Computed values

| crystal | space group | system | theory | remark | result | expt. |
|---|---|---|---|---|---|---|
| CoNi2Al3 | P21/m | (010) surface, 4.0 Å film | LDA | - | work function Φ 4.82 eV | - |
| PtCoGeSi | No. 4 | (100) face, 8.9 Å thick | MACE-MPA-0 (machine-learned potential) | - | surface energy γ 0.83 J/m^2 | - |
| NiFeB | No. 69 | (110) face, 7.1 Å thick | r2SCAN | - | net magnetization 0.89 μ_B/atom | - |
| B2 nickel monoaluminide | - | (110) face, 8.2 Å thick | LDA | - | work function Φ 4.84 eV | work function = 4.81 eV (CsCl structure (B2), (110) face, photoemission low-energy cutoff) |
| ZnF₂ (zinc fluoride) | - | thin (001)-oriented layer, approx. thickness 8 Å, Hg instead of the outermost Zn | PBEsol | - | E_vac − E_VBM 6.69 eV | - |
| MoN (molybdenum mononitride) | No. 156 | C_{N}, sublattice concentration 1/18 | PBE | - | substitution energy -0.15 eV | - |
| CoRh | No. 187 | - | PBE | doubtful: it includes the strain energy of another functional's geometry | formation energy 0.06 eV atom⁻¹ | - |
| GaAlIn₃Y₃N₈ | No. 8 | - | LDA | - | electron band mass 0.18 m0 | - |
| NbP (niobium phosphide) | No. 109 | (110) face, 3.5 Å thick | PBEsol | - | ⟨d_NN⟩ 2.443 Å; vertical distance between the film's topmost and bottommost nuclei 2.762 Å; shortest nearest-neighbor distance 2.422 Å | - |
| ordered Al₀.₂₅Ga₀.₇₅As | No. 8 | - | PET-MAD-S 1.6 (machine-learned potential) | - | formation energy -0.47 eV atom⁻¹ | - |
| CSi₃ | No. 156 | neutral Cᵢ, 36-atom supercell | LDA | - | DOS near E_F (about ±0.4 eV) 0.186 states/eV per atom | - |
| SnPt3S2Se6 | P3m1 | neutral Se vacancy (site 5 of 6), 36-atom cell | r²SCAN+D3(BJ) | - | mean outward relaxation of the nearest neighbours around the defect -0.013 Å; maximum host-atom displacement 0.094 Å | - |
| CsNbF₆ (cesium hexafluoroniobate) | No. 148 | (11-20) face, 4.0 Å thick | PBEsol | - | E_vac − E_VBM 9.41 eV | - |
| CoCuSr₄N₄ | No. 12 | (100) face, 6.2 Å thick | PBE | doubtful: it includes the strain energy of another functional's geometry | surface energy γ 0.69 J/m^2 | - |
| Ga₂LiNaTe₄ | No. 82 | (100) face, 6.8 Å thick | HSE06@PBE | - | calculated energy band gap 2.07 eV | - |
| ordered Zr₀.₅Ti₀.₅Si | No. 31 | (100) face, 7.4 Å thick | PBEsol | - | work function Φ 3.78 eV | - |